Formula; Symmetry; System; observed; Functional; Remark; Mean atomic volume [Å³ per atom]
Na2Ge4O9; Pca21; -; Na2Ge4O9 (P-3c1): volume 11.96 Å³/atom (295 K, diffraction); DFT (PBEsol); -; 12
Cu3Sn4; P-3m1; -; -; PET-OMat-S (machine-learned potential); -; 21
Ta2Ag; Fmmm; -; -; r2SCAN+rVV10; -; 18
ScICl; P1; -; -; r2SCAN+D3(BJ); -; 29
LaFe3O4; Pm-3n; -; -; DFT (r2SCAN); -; 12
RuNi2Si4; R-3m; -; -; DFT (PBEsol); -; 13
NiCuH6; R-3; -; -; DFT (r2SCAN); -; 7
Ca4H6BrCl; C2/m; +3% uniaxial strain along [010]; -; hybrid DFT (HSE06); -; 15
Ca2Zn4AlGa3; C222; -; -; HSEsol; -; 19
CdSc2O4; Fd-3m; at 4 GPa; -; DFT (PBEsol); -; 13
In4Al2NSb5; Pm; -; -; MACE-MPA-0 (machine-learned potential); -; 30
InGaN2; P3m1; -; -; PET-OMAD-S (machine-learned potential); -; 13
Ni6CuCo; P4/mmm; -; -; MACE-MPA-0 (machine-learned potential); -; 11
Se; Pm-3m; at 1.5 GPa; Se (P21/c) at ambient pressure: volume 30.28 Å³/atom (diffraction); HSE12s; -; 21
Mg5Ag6Al; Immm; -; -; PET-MAD-S 1.6 (machine-learned potential); -; 18
reidite (ZrSiO4); -; at 4 GPa; ZrSiO4 (I41/a) at ambient pressure: volume 9.81 Å³/atom (diffraction); DFT (r2SCAN); -; 10
Ru; Fm-3m; -0.5% biaxial strain in the (111) plane; unstrained Ru (P63/mmc): volume 13.55 Å³/atom (diffraction); GFN1-xTB (tight binding); -; 14
PdCoNi2Si8; R-3m; at 6 GPa; -; hybrid DFT (HSE06); -; 13
MoCo3; I4/mmm; -; MoCo3 (P63/mmc): volume 11.69 Å³/atom (diffraction); PET-OMat-S (machine-learned potential); -; 12
Sr3ZrTi2O9; Cmmm; at 6 GPa; -; DFT (r2SCAN); -; 12
AgCo4; I4/m; -; -; DFT (PBEsol); -; 12
Zr4Cr3C2N5; R3m; -; -; SevenNet-0 (machine-learned potential); -; 11
TiFe4Ir; F-43m; spins parallel; -; DFT (r2SCAN); doubtful; 13
Cr2GaC MAX phase; -; +1% uniaxial strain along [0001]; -; DFT (r2SCAN); -; 11
BaCaTi2O6; P4/mmm; -; -; SevenNet-0 (machine-learned potential); -; 12
Ag2CuSiS2Se2; C2; -; -; DFT (PBEsol); -; 21
Ruddlesden–Popper Sr3V2O7; I4/mmm; at 1.5 GPa; -; CHGNet 0.3.0 (machine-learned potential); -; 13
CaOF; C2/m; -; -; LAK; -; 13
InGaAl3Sb5; R3m; +1.5% biaxial strain in the (0001) plane; -; PET-OMat-S (machine-learned potential); -; 32
GaIn3P2Sb2; Amm2; -; -; PET-OMAD-S (machine-learned potential); -; 28
Co5Ga4Al; P4/mmm; -; -; PET-OMat-S (machine-learned potential); -; 12
ScB12; Fm-3m; -; volume 7.80 Å³/atom (diffraction); hybrid DFT (HSE06); -; 8